With HSE06@PBE, we obtain for ordered YGa0.5Al0.5N2(010) surface (Cm) (7.0 Å thick film) an ionization potential of 4.4 eV.

Calculations on the (010) surface of Al4PAs3 (Cm) (4.0 Å film) with DFT (PBE) yield an ionization potential of 5.7 eV.

Calculations on diamond cubic Si(111) surface (film thickness: 6.3 Å, termination: H) with HSE06 hybrid DFT yield an ionization potential of 5.3 eV.

With RPBE, we obtain for the (001) surface of Ruddlesden-Popper Ba2SnO4 (I4/mmm) (19.8 Å film) an ionization potential of 3.0 eV.

With DFT (PBEsol), we obtain for pyrite-type PtSb2(001) surface (Pa-3) (12.9 Å thick film) an ionization potential of 4.6 eV.

With HSE03, we obtain for Ba3Cd2Sb4(010) surface (C2/m) (9.9 Å thick film) an ionization potential of 3.5 eV.

With DFT-LDA, we obtain for a 2D sheet of VF4 (P2_1/c) (1-layer) an ionization potential of 7.7 eV.

Calculations on ordered AlP0.5Sb0.5(11-20) surface (R3m) (6.2 Å thick film) with DFT-LDA yield an ionization potential of 5.2 eV.

With DFT (PBE), we obtain for a 2D sheet of In6TeSe3S2 (remark: doubtful) an ionization potential of 6.1 eV.

With DFT-LDA, we obtain for a 2D sheet of alpha-GeSe (Pnma) (3L) an ionization potential of 4.8 eV. In experiments on GeSe (orthorhombic (GeS-type, Pnma)), the ionisation energy is 5.47 eV (photoemission).

With PBE+D3(BJ), we obtain for a 2D sheet of ordered Hf0.5Zr0.5Se2 (P2_1/m) (2L) an ionization potential of 5.5 eV.

Calculations on the (001) surface of HfGeO4 (I41/a) (7.9 Å film) with DFT (PBE) yield an ionization potential of 7.5 eV.